Computed values

r2SCAN predicts that Ca4 O6 V1 [R-3c, rhombohedral] has a magnetic moment of 0.0 μB per atom.

PBEsol predicts that TaNb3As2Bi2 [Pmm2] (+3% uniaxial strain along [001]) has a volume of 20 Å³ per atom.

PBE gives C1 O6 Si2 [C222, orthorhombic] an electron effective mass of 0.55 electron masses.

PBEsol gives Cd3 Mg2 O8 Zn3 [P3m1, trigonal] a formation energy of -1.6 eV per atom.

HSE03 predicts that Zn2SeTe [P-4m2] has a theoretical band gap of 1.6 eV. In experiments on ZnSe0.5Te0.5 (alloy, F-43m), the band gap is 2.3 eV.

PBEsol gives rhombohedral Bi [R-3m, rhombohedral] (remark: doubtful) a density of states within about 0.4 eV of the Fermi level of 0.191 states/eV per atom.

Stillinger-Weber (force field) predicts that Cd1 S5 Se1 Zn5 [P3m1, trigonal] (+1.6% (10-10) biaxial strain) has a volume of 21 Å³ per atom.

PBEsol gives Fe1 Ni1 Pt1 [P3m1, trigonal] (+1% (0001) biaxial strain) a volume of 13 Å³ per atom.

PBEsol gives antiperovskite CdCNi3 (remark: without LO-TO splitting) a highest zone-center phonon of 553 cm⁻¹.

PET-OMat-S+D3(BJ) (machine-learned potential) gives In2SeS [R3m] a bulk modulus of 28 GPa.

PBEsol predicts that VMoGeSi3 [Amm2] has a volume of 13 Å³ per atom.

PBEsol gives NaLaPd10 [P6/mmm] a formation energy of -0.2 eV per atom.

optB88-vdW predicts that L12 TiZn3 [Pm-3m, cubic] has a bulk modulus of 98 GPa.

PBE gives orthorhombic BaF2 a lattice constant a of 6.791 Å, a lattice constant b of 4.109 Å, a lattice constant c of 7.987 Å, a density of 5.225 g/cm³ and a mean distance to the nearest neighbour of 2.647 Å. When BaF2 (Pnma) is measured, the density is 5.409 g/cm³ (orthorhombic).

r2SCAN gives HgZn5Te6 [Cm] (-3% biaxial strain in the (100) plane) a longest distance from Te to its first shell of neighbours of 2.787 Å and a strain normal to the (100) plane of 1.933 %.

PBEsol gives In1 N3 Sc1 Y1 [Imm2, orthorhombic] (remark: without LO-TO splitting) a highest zone-center phonon of 531 cm⁻¹.

HSE06 predicts that Co3Sn2S2 [R-3m] has a largest spin moment on one atom of 0.517 μB. Experimentally, Co3Sn2S2 (R-3m) has an ordered moment of 0.3 μB (rhombohedral shandite, for Co, earlier transport measurements as cited).

LDA predicts that rutile WO2 [P4_2/mnm, tetragonal] has a density of states within about 0.2 eV of the Fermi level of 0.237 states/eV per atom.

PET-OMAD-S (machine-learned potential) predicts that Al5 As1 P4 [Cm, monoclinic] has an elastic Debye temperature of 474.8 K.

CHGNet 0.3.0 (machine-learned potential) predicts that spinel CdAl2O4 [Fd-3m] has a volume of 11 Å³ per atom.

r²SCAN+rVV10 predicts that Bi1 Ca4 Cu2 Pb1 [R-3m, rhombohedral] has a theoretical band gap of 0.0 eV.

PBE predicts that HgZn2PSb [P4mm] (remark: doubtful) has a density of states within about 0.2 eV of the Fermi level of 0.342 states/eV per atom.

r2SCAN gives In1 Li2 Pd1 [F-43m, cubic] (remark: without LO-TO splitting) a highest zone-center phonon of 374 cm⁻¹.

PBEsol gives Eu2CdZn [P4/mmm] a largest spin moment on one atom of 6.562 μB.